Simulation summary

- t-Na3SbS4: OFR2 volume 22.4 Å^3/atom [lab value: volume = 23.39 Å³/atom (diffraction)]
- BaFe12O19 [P63/mmc]: HSE06 volume 10.9 Å^3/atom [lab value: volume = 10.55 Å³/atom (diffraction)]
- LiV3O8 [P21/m]: HSE06 volume 11.4 Å^3/atom [lab value: volume = 11.48 Å³/atom (diffraction)]
- iridarsenite (IrAs2) [P21/c]: r²SCAN+rVV10 volume 17.5 Å^3/atom [lab value: volume = 17.34 Å³/atom (diffraction)]